Simulation summary

IrCuAl2 (space group P4/mmm) by PET-OMAD-S (machine-learned potential) -> B0 169 GPa
ZrB2 (space group P6/mmm), on the lattice of TiB2 by r2SCAN meta-GGA -> density of states N(E) averaged over approximately EF ± 0.2 eV 0.091 states/eV per atom, orientationally averaged unscreened plasma frequency 4.974 eV, ħω_p,ab 5.128 eV, ⟨ρλ⟩ (orientational average) 20.76 10⁻¹⁶ Ω m², basal-plane ρλ 19.22 10⁻¹⁶ Ω m², c-axis resistivity scaling figure of merit (ρ0λ) 24.72 10⁻¹⁶ Ω m²
beryllium (space group #194) by r2SCAN meta-GGA -> c-axis resistivity scaling figure of merit (ρ0λ) 25.73 10⁻¹⁶ Ω m²
lithium fluoride, at 3 GPa by DFT (PBEsol) -> theoretical smallest direct gap 9.492 eV [experimental value: LiF (Fm-3m) at ambient pressure: optical gap = 12.6 eV (lowest exciton)]
wurtzite germanium carbide (space group #186), at 3 GPa by DFT (PBEsol) -> volume per atom 11.8 A^3/atom
NaCl-type barium monotelluride by rev-vdW-DF2 -> volume per atom 43.6 A^3/atom [experimental value: volume = 42.62 Å³/atom (diffraction)]
Al₅TaTiV (space group #123) by PET-OMAD-S (machine-learned potential) (remark: without LO-TO splitting) -> highest-frequency Γ mode without LO–TO splitting 344 cm⁻¹
elemental bismuth (space group #229) by DFT (PBEsol) -> crystallographic density Dx 11.50 g/cc, average distance from each atom to its closest neighbor 3.397 angstrom, unit-cell parameter a 3.922 angstrom, minimum distance from Bi to any other atom 3.397 angstrom [experimental value: Bi (arsenic structure, R-3m): density = 9.75 g/cm³]
Cd₂HgLa₃ (space group #164) by WC (remark: doubtful: it includes the strain energy of another functional's geometry) -> mixing enthalpy with respect to Pm-3m LaCd and Pm-3m LaHg 1.530 meV/atom
AlB2-type scandium diboride, biaxially strained by -0.8% in the (10-10) plane by CHGNet 0.3.0 (machine-learned potential) -> volume per atom 10.0 A^3/atom [experimental value: unstrained ScB2 (P6/mmm): volume = 10.08 Å³/atom (diffraction)]
MoZr (space group #221), lattice fixed to that of TiMo by DFT (PBEsol) -> density of states N(E) averaged over approximately EF ± 0.2 eV 1.218 states/eV per atom, ⟨vF⟩ 5.668 10⁵ m/s, orientationally averaged unscreened plasma frequency 9.880 eV, ⟨ρλ⟩ (orientational average) 3.742 10⁻¹⁶ Ω m²
BaAu2 (space group P6/mmm), +0.5% biaxial strain in the (10-10) plane by MACE-MPA-0 (machine-learned potential) -> energy relative to the unstrained structure 0.223 meV/atom, average in-plane stress (tensile positive) 0.241 GPa
β-BaP₂Zn₂ by DFT (PBEsol) -> theoretical electronic band gap 0.00 eV
Ti2Pt2GeSi (space group P-4m2) by GW (G0W0 from PBEsol) -> theoretical electronic band gap 1.26 eV
ordered Ga₀.₇₅Al₀.₂₅P (space group #115) by GLLB-SC -> theoretical smallest direct gap 2.643 eV
AgGeNi₂ (space group #225) by PET-OMat-S (machine-learned potential) -> enthalpy of formation 0.01 eV atom⁻¹
ordered Ga₀.₅Al₀.₅N (space group #123) by PET-OMat-S (machine-learned potential) -> volume per atom 9.1 A^3/atom
Ru₂TaTi (space group #123) by MACE-MPA-0 (machine-learned potential) -> stiffness matrix element C44 66.95 GPa, Voigt-Reuss-Hill Poisson ratio ν_VRH 0.380, polycrystalline longitudinal sound velocity 5.068 km/s, transverse wave speed cT in a polycrystalline solid 2.231 km/s, elastic Debye temperature θD 303.0 K
ordered Ta₀.₅Nb₀.₅N (space group #123) by DFT (PBEsol) (remark: doubtful) -> ⟨vF⟩ 8.494 10⁵ m/s
Mg2Si (space group Fm-3m), -0.75% biaxial strain in the (001) plane by DFT (PBEsol) -> energy relative to the unstrained structure 1.000 meV/atom, average in-plane stress (tensile positive) -1.036 GPa
rock-salt silver monobromide (space group #225) by PET-OMAD-S (machine-learned potential) -> G_VRH 9.37 GPa, VRH Young's modulus 26.48 GPa, stiffness matrix element C11 74.31 GPa, stiffness matrix element C12 38.92 GPa, stiffness matrix element C44 5.94 GPa, Voigt-Reuss-Hill Poisson ratio ν_VRH 0.413 [experimental value: shear modulus = 8.78 GPa (rock salt, single crystal, 300 K, Hill average of measured single-crystal constants, ultrasonic pulse), Young's modulus = 25.3 GPa, C11 = 56 GPa (single crystal, 298 K), C12 = 33 GPa (rock-salt, single crystal, 300 K), C44 = 7.2 GPa (single crystal, 293 K, ultrasonic), Poisson's ratio = 0.399 (rock salt, single crystal, 300 K, Hill average of measured single-crystal constants, ultrasonic pulse)]
alpha-Ta2C (space group P-3m1) by DFT (PBEsol) -> basal-plane ρλ 24.40 10⁻¹⁶ Ω m², c-axis resistivity scaling figure of merit (ρ0λ) 19.91 10⁻¹⁶ Ω m²
bcc elemental lithium by DFT (PBEsol) -> density of states N(E) averaged over approximately EF ± 0.2 eV 0.482 states/eV per atom, ⟨vF⟩ 8.330 10⁵ m/s, G_VRH 4.18 GPa, VRH Young's modulus 11.36 GPa, stiffness matrix element C11 14.50 GPa, stiffness matrix element C12 13.05 GPa [experimental value: shear modulus = 4.24 GPa (bcc, 298 K), Young's modulus = 11.5 GPa (bcc), C11 = 13.5 GPa (cubic, single crystal, 298 K, adiabatic), C12 = 11.44 GPa (bcc, single crystal, 298 K)]
HfIr₃ (space group #221) by DFT (PBEsol) -> density of states N(E) averaged over approximately EF ± 0.2 eV 0.694 states/eV per atom, ⟨vF⟩ 5.061 10⁵ m/s, G_VRH 169.8 GPa, VRH Young's modulus 430.3 GPa, stiffness matrix element C11 454.2 GPa, stiffness matrix element C12 235.3 GPa